Computed values

Measurements on C22F14 (P21/c) find a band gap of 2.5 eV (film, 10 nm). Within r2SCAN+D3(BJ), tetradecafluoropentacene [C2/m, #12] (under 8 GPa) is found to have a calculated band gap of 2.15 eV.
Cd₂ZnSSe₂ [Cmc2₁, #36] (under uniaxial strain of +2.4% in the [100] direction) was studied in mBJ, where its calculated band gap equals 2.36 eV.
Within PBEsol, TaRhNi₄ [F4̄3m, #216] ((111) in-plane biaxial strain of +2%, no out-of-plane cell relaxation) is found to have a calculated band gap of 0.00 eV.
Within WC, HgSiSe [P3m1, #156] is found to have a calculated band gap of 0.00 eV.